{"compound": "MoSe2", "system": "sheet, +1% biaxial strain in its plane", "method": "PBE0@PBE", "IP [eV]": 5.90}
{"compound": "Ti₃Co₃Ge₂Si", "space_group": "#174", "system": "uniaxial strain ∥ [1-100]: +1.2%", "method": "MACE-MPA-0 (machine-learned potential)", "volume [A^3/atom]": 13.6}
{"compound": "wurtzite BeTe", "space_group": "P63mc", "method": "HSE06@PBE", "calculated E_gap [eV]": 2.83, "expt.": "BeTe (F-43m): band gap 2.8 eV (indirect)"}
{"compound": "scandium indium aluminum nitride (Sc₂In₂AlN₅)", "space_group": "#107", "system": "uniaxial strain ∥ [001]: +0.8%", "method": "DFT (PBE)", "elastic strain energy [meV/atom]": 0.400, "uniaxial stress (tension positive) [GPa]": 1.519}
{"compound": "tantalum carbide (Ta₄C₅)", "space_group": "#87", "system": "(001) biaxial strain, ε = +1%", "method": "DFT (PBE)", "unit cell dimension a [Å]": 7.121, "cell parameter along the c axis [Å]": 4.375, "mass per unit volume [g/cm³]": 11.74, "mean distance to the closest neighbouring atom [Å]": 2.178, "shortest C–neighbor distance in the first coordination shell [Å]": 2.174, "longest C–X distance (X = first-shell neighbor) [Å]": 2.327}
{"compound": "CoPd3", "space_group": "P4/mmm", "system": "at 8 GPa", "method": "r2SCAN meta-GGA", "near-Fermi-level density of states (DOS, window half-width ≈ 0.2 eV) [states/eV per atom]": 0.828, "Fermi velocity averaged over the Fermi surface [10⁵ m/s]": 4.498, "near-EF spin polarization [%]": -61.99, "maximum spin magnetic moment on a single atom [Bohr magnetons]": 2.171, "expt.": "CoPd3 (phase not stated) at ambient pressure: ordered moment 1.92 μB (for Co, neutron diffraction)"}
{"compound": "TaNb₂CN₂", "space_group": "#12", "system": "pressure: 4 GPa", "method": "r2SCAN meta-GGA", "near-Fermi-level density of states (DOS, window half-width ≈ 0.4 eV) [states/eV per atom]": 0.407}
{"compound": "lithium niobium bismuth oxide (Li₂NbBiO₆)", "space_group": "#146", "system": "(0001) biaxial strain, ε = +2%", "method": "DFT (PBEsol)", "elastic strain energy [meV/atom]": 4.335, "average in-plane stress (tensile positive) [GPa]": 3.183}
{"compound": "calcium silver cobalt arsenide (CaAgCoAs₂)", "space_group": "#119", "system": "(001) biaxial strain, ε = -0.5%", "method": "SevenNet-l3i5 (machine-learned potential)", "volume [A^3/atom]": 19.0}
{"compound": "Pb2HfRuO6", "space_group": "Fm-3m", "system": "+2.25% uniaxial strain along [110], other dimensions held", "method": "DFT (PBEsol)", "near-Fermi-level density of states (DOS, window half-width ≈ 0.2 eV) [states/eV per atom]": 0.301, "near-EF spin polarization [%]": -81.82, "maximum spin magnetic moment on a single atom [Bohr magnetons]": 1.362, "elastic strain energy [meV/atom]": 5.184, "uniaxial stress (tension positive) [GPa]": 5.861}
{"compound": "vanadium manganese phosphide (VMnP)", "space_group": "#129", "method": "DFT (PBE)", "E_f [eV atom⁻¹]": -0.69}
{"compound": "Fe-Ir-Ni compound FeIr₂Ni", "space_group": "#123", "method": "SevenNet-l3i5 (machine-learned potential)", "remark": "not the ground state", "Voigt–Reuss–Hill shear modulus [GPa]": 96.76, "polycrystalline Young's modulus (Hill) [GPa]": 258.2, "single-crystal elastic constant C11 [GPa]": 417.5, "single-crystal elastic constant C12 [GPa]": 133.2, "single-crystal elastic constant C13 [GPa]": 231.3, "single-crystal elastic constant C33 [GPa]": 313.4}
{"compound": "PtPdS4", "system": "sheet, +1.5% biaxial strain in its plane", "method": "DFT (PBE)", "calculated E_gap [eV]": 1.07}
{"compound": "ordered In₀.₇₅Ga₀.₂₅P", "space_group": "#38", "system": "+1.12% [100]/[010] shear strain", "method": "DFT (PBEsol)", "lowest zone-center optical phonon frequency (negative if imaginary) [cm^-1]": 51.37}
{"compound": "O3-NaScO₂", "system": "(0001) biaxial strain, ε = +3%", "method": "DFT (PBEsol)", "strain along the (0001) plane normal [%]": -1.383}
{"compound": "ordered Mo₀.₅W₀.₅S₂", "system": "nanosheet, biaxial strain ε∥ = +6%", "method": "DFT (PBEsol)", "conduction band minimum below the vacuum level [eV]": 4.93}
{"compound": "TlFeGeO₄", "space_group": "#198", "method": "PBE+U", "unit cell dimension a [Å]": 8.159}
{"compound": "tin zinc oxide (SnZnO₂)", "space_group": "#156", "system": "in the unit cell of CdZnO₂", "method": "DFT (PBE)", "mean distance to the closest neighbouring atom [Å]": 2.049, "average distance from the Sn site to its 4 nearest neighbors [Å]": 2.286}
{"compound": "Cd₄S₂SeTe", "space_group": "#156", "system": "+2.4% [0001]/[1-100] shear strain", "method": "DFT (PBEsol)", "mean distance to the closest neighbouring atom [Å]": 2.576, "shortest Se–neighbor distance in the first coordination shell [Å]": 2.627, "longest Se–X distance (X = first-shell neighbor) [Å]": 2.645}
{"compound": "wurtzite cadmium(II) telluride", "space_group": "#186", "system": "(0001) biaxial strain, ε = +0.5%", "method": "Stillinger-Weber (force field)", "remark": "without LO-TO splitting", "highest-frequency Γ mode without LO–TO splitting [cm^-1]": 203, "expt.": "unstrained CdTe (F-43m): highest zone-centre phonon 141 cm⁻¹ (Raman scattering)"}
{"compound": "Ti₂CN", "space_group": "#59", "system": "uniaxial strain ∥ [010]: -0.8%", "method": "r2SCAN meta-GGA", "near-Fermi-level density of states (DOS, window half-width ≈ 0.2 eV) [states/eV per atom]": 0.271, "elastic strain energy [meV/atom]": 1.165, "uniaxial stress (tension positive) [GPa]": -4.446}
{"compound": "CsAlSiO₄", "space_group": "#173", "method": "SevenNet-l3i5 (machine-learned potential)", "E_f [eV atom⁻¹]": -2.78}
{"compound": "P2Se3", "system": "sheet", "method": "HSEsol", "conduction band minimum below the vacuum level [eV]": 3.37}
{"compound": "MoPt", "space_group": "P-3m1", "method": "r2SCAN meta-GGA", "mass per unit volume [g/cm³]": 15.46, "mean distance to the closest neighbouring atom [Å]": 2.733, "unit cell dimension a [Å]": 2.759, "cell parameter along the c axis [Å]": 18.97, "average distance from the Pt site to its 12 nearest neighbors [Å]": 2.799, "expt.": "MoPt (phase not stated): density 15.7 g/cm³ (approximate)"}
{"compound": "Mg-Ag-Cd compound Mg₂AgCd", "space_group": "#225", "system": "[111] axis strained by +2%, remaining dimensions unchanged", "method": "DFT-LDA", "calculated E_gap [eV]": 0.00}
{"compound": "molybdenum ruthenium cobalt silicide (Mo₃RuCo₂Si₃)", "space_group": "#156", "method": "PET-OMat-S (machine-learned potential)", "volume [A^3/atom]": 15.1}
{"compound": "sodium cobalt tin oxide (Na₂CoSnO₄)", "space_group": "#12", "system": "(001) biaxial strain, ε = +2%", "method": "PET-OMat-S (machine-learned potential)", "volume [A^3/atom]": 12.2}
{"compound": "SrNiAlO4", "space_group": "C2", "method": "PBE+U", "maximum spin magnetic moment on a single atom [Bohr magnetons]": 2.030}
{"compound": "hafnium zirconium nitride (HfZr₂N₃)", "space_group": "#11", "method": "r2SCAN meta-GGA", "near-Fermi-level density of states (DOS, window half-width ≈ 0.4 eV) [states/eV per atom]": 0.307, "ΔE vs. P2/m order [meV/atom]": -4.714}
{"compound": "Mo2S3Se", "space_group": "P3m1", "method": "rVV10", "lowest zone-center optical phonon frequency (negative if imaginary) [cm^-1]": 30.27}
{"compound": "GeC₂O₆", "space_group": "#5", "method": "MACE-MPA-0+D3(BJ) (machine-learned potential)", "lowest zone-center optical phonon frequency (negative if imaginary) [cm^-1]": 159.7}
{"compound": "phenacite-type germanium(IV) nitride", "system": "uniaxial strain ∥ [0001]: -1.5%", "method": "PBEsol0", "calculated E_gap [eV]": 4.25}